When BiO6Sr2Ti in P4/mmm is calculated with SevenNet-0 (machine-learned potential), the bulk modulus B_0 is 125 GPa.

We ran PBE+U on cubic CsMnF3 in Pm-3m (on the lattice of CsCdF3) and found that its bulk modulus B_0 is 34 GPa.

When HfSi4V in Amm2 is calculated with SevenNet-0 (machine-learned potential), the bulk modulus B_0 is 138 GPa.

We ran MACE-MPA-0 (machine-learned potential) on Mg2O6SiSn in Cc and found that its bulk modulus B_0 is 83 GPa.

We ran PET-MAD-S 1.6 (machine-learned potential) on Mg10Al3Tl in Cm and found that its bulk modulus B_0 is 46 GPa.

We ran PET-MAD-S 1.6 (machine-learned potential) on Pt5TlPb in P4/mmm and found that its bulk modulus B_0 is 145 GPa.

We ran SevenNet-0 (machine-learned potential) on GdScTe2 in R-3m and found that its bulk modulus B_0 is 59 GPa.

When rhombohedral diantimony triselenide in R-3m is calculated with LDA, the bulk modulus B_0 is 48 GPa. In experiments on Sb2Se3 (Pnma), the bulk modulus is 30 GPa (powder, pressure-volume equation of state).